formula; space group; case; method; remark; result; lab value
MoIrCo3Ni3; P-4m2; -; MACE-MPA-0 (machine-learned potential); -; "G_VRH 110.4 GPa; Young's modulus (Voigt–Reuss–Hill average) 283.3 GPa; elastic constant C11 318.6 GPa; elastic constant C12 165.9 GPa; elastic constant C13 166.4 GPa; elastic constant C33 321.9 GPa"; -
NiVO4; P2/c; -; SevenNet-l3i5 (machine-learned potential); without LO-TO splitting; maximum zone-center phonon frequency (no LO-TO splitting) 689 cm^-1; -
Bi2O2Se; I4/mmm; -0.8% uniaxial strain along [100]; DFT-HSE06; -; theoretical bandgap energy 1.1 eV; -
CsAuSe2; P4/mbm; at 2 GPa; DFT-HSE06; -; "a 8.118 Å; c-axis lattice parameter 3.719 Å; volumetric mass density 6.609 g/cc; mean nearest-neighbour (NN) spacing 2.764 Å; shortest bond length from Au to its first coordination sphere 2.472 Å; maximum distance from Au to its first-shell neighbors 2.472 Å"; -
InAlPAs; Pmm2; +1.5% uniaxial strain along [001]; PET-OMat-S (machine-learned potential); -; "energy relative to the unstrained structure 1.031 meV atom⁻¹; σ_uniaxial (tensile > 0) 0.919 GPa"; -
Fe2Co2Sn; R-3m; -; DFT-PBEsol; -; "electronic density of states near the Fermi level (within about 0.2 eV) 0.797 states/eV per atom; spin polarisation near the Fermi level -51.53 %; maximum atom-resolved spin moment 2.558 μB; magnetocrystalline anisotropy K per atom (K > 0 for an easy axis) 0.071 meV atom⁻¹; MAE density (easy axis if positive) 0.907 MJ/m³; orbital moment of the most magnetic element 0.059 μB"; -
RbBrI6; C2/m; on the lattice of CsBrI6; DFT-r2SCAN; doubtful; median optical excitation energy 3.086 eV; -
Co5Pd4; I4/mmm; -; DFT-PBEsol; -; mean atomic volume 12 Å³ per atom; -
UPdAl; P-62m; -; optB88-vdW+SOC; -; magnetic moment per atom 0.6 μB/atom; -
CoPd3Pt3; R3m; -; DFT-r2SCAN; -; magnetic moment per atom 0.5 μB/atom; -
LiVPO5; Aem2; -; DFT-r2SCAN; -; mean atomic volume 11 Å³ per atom; -
Mn2C; P63/mmc; on the lattice of Mn2N; PET-OMat-S (machine-learned potential); -; "G_VRH 213.1 GPa; Young's modulus (Voigt–Reuss–Hill average) 512.5 GPa; elastic constant C11 560.8 GPa; elastic constant C12 157.2 GPa; elastic constant C13 123.9 GPa; elastic constant C33 652.6 GPa"; -
Pb2Cd4Se3Te3; Cm; at 3 GPa; PBEsol+D3(BJ); -; average electron effective mass 0.44 mₑ; -
Hf3SnSe7Te; P3m1; +1.6% biaxial strain in the (0001) plane; r2SCAN+rVV10; -; "energy relative to the unstrained structure 5.252 meV atom⁻¹; mean in-plane normal stress in the tension-positive convention 1.975 GPa"; -
Ni5Co2Sn; I4/mmm; at 5 GPa; MACE-MPA-0 (machine-learned potential); -; mean atomic volume 12 Å³ per atom; -
ramsdellite TiO2; -; +2% biaxial strain in the (100) plane; DFT-PBEsol; -; "energy relative to the unstrained structure 6.106 meV atom⁻¹; mean in-plane normal stress in the tension-positive convention 4.279 GPa"; -
post-perovskite MgGeO3; -; +1% biaxial strain in the (100) plane; DFT-PBEsol; -; "median optical excitation energy 9.989 eV; energy relative to the unstrained structure 2.338 meV atom⁻¹; mean in-plane normal stress in the tension-positive convention 4.319 GPa"; -
ordered Sn1.5Ge1.5Cl8; P1; +3% uniaxial strain along [100]; r2SCAN+rVV10; -; mean atomic volume 26 Å³ per atom; -
Sr3Ga2O6; R-3c; -; DFT-PBEsol; without LO-TO splitting; maximum zone-center phonon frequency (no LO-TO splitting) 708 cm^-1; -
Sr3SiO; Pnma; +2.25% shear strain between [010] and [001]; DFT-HSE06; -; theoretical minimum direct band gap 0.840 eV; unstrained Sr3SiO (Pnma): band gap = 0.84 eV (powder, diffuse reflectance)
simple cubic Si; -; started as R-3m; r2SCAN+rVV10; -; "volumetric mass density 2.910 g/cc; mean nearest-neighbour (NN) spacing 2.521 Å; a 2.521 Å; minimum pair distance r_min around Si sites 2.521 Å"; Si (Fd-3m): density = 2.33 g/cm³ (bulk)
C10H8Cl2F2N2Pt; P-1; at 1.5 GPa; HSE06+D3(BJ); doubtful; m_h* (harmonic average over directions) 6.213 mₑ; -
TcF6; P-31m; -; EV93; -; electronic density of states near the Fermi level (within about 0.2 eV) 1.693 states/eV per atom; -
ordered Sc0.5Ga0.5N; R-3m; -; SevenNet-0 (machine-learned potential); without LO-TO splitting; maximum zone-center phonon frequency (no LO-TO splitting) 644 cm^-1; -
CsHgCl3; Pm-3m; on the lattice of CsPbCl3; DFT (LDA); -; "v_L (polycrystal) 2.479 km/s; v_t (polycrystal) 1.448 km/s; θ_D^el 147.2 K"; -
Sr6SnSiNF; F-43m; -; DFT-HSE06; -; mean atomic volume 28 Å³ per atom; -
Ba4AgP; P2/m; -; PET-OMat-S (machine-learned potential); -; mean atomic volume 51 Å³ per atom; -
CrIr2Ni; I-4m2; -; SevenNet-l3i5 (machine-learned potential); -; heat of formation -0.1 eV per atom; -
PbHgSe2; C2/m; -; WC; -; electronic density of states near the Fermi level (within about 0.2 eV) 0.124 states/eV per atom; -
W2MoO6; P-31m; -; PBEsol+DMFT; -; "largest persistent d-electron local moment in the paramagnet 0.745 μB; largest instantaneous d-shell moment m_inst 1.836 μB; mass enhancement m*/m 1.526"; -
WTiCrC3; P-6m2; P-6m2 order with 14% unlike pairs; DFT-PBEsol; -; "volumetric mass density 9.206 g/cc; mean nearest-neighbour (NN) spacing 2.105 Å; a 2.861 Å; c-axis lattice parameter 16.27 Å"; -
ScP; P-6m2; +1.5% uniaxial strain along [11-20]; DFT-HSE06; -; theoretical bandgap energy 0.0 eV; unstrained ScP (Fm-3m): band gap = 1.1 eV (p to d gap)